HfSeS (space group #164) by r2SCAN+rVV10 (remark: without LO-TO splitting) → ω_max(Γ) 324 cm⁻¹
fluorite-type CoSi2 (space group Fm-3m), -1.2% uniaxial strain along [111] by CHGNet 0.3.0 (machine-learned potential) (remark: without LO-TO splitting) → ω_max(Γ) 233 cm⁻¹
GaAl2AsSb2 (space group #156) by DFT (PBE) (remark: without LO-TO splitting) → ω_max(Γ) 324 cm⁻¹
CsPbCl2Br perovskite (space group #123), -1% strain applied along the [100] axis by SevenNet-l3i5 (machine-learned potential) (remark: without LO-TO splitting) → ω_max(Γ) 118 cm⁻¹
InAu3Se2 (space group Pmmm) by DFT-LDA (remark: without LO-TO splitting) → ω_max(Γ) 227 cm⁻¹
rock-salt TaC (space group Fm-3m) by DFT (PBE) (remark: without LO-TO splitting) → ω_max(Γ) 538 cm⁻¹
wurtzite SiC, +1.5% biaxial strain in (0001), no Poisson relaxation by DFT (PBEsol) (remark: without LO-TO splitting) → ω_max(Γ) 808 cm⁻¹; vs experiment: unstrained SiC (3-layer polytype, F-43m): highest zone-centre phonon = 795 cm⁻¹ (Raman)
SnSiO4 (space group P2) by SevenNet-l3i5+D3(BJ) (machine-learned potential) (remark: without LO-TO splitting) → ω_max(Γ) 1028 cm⁻¹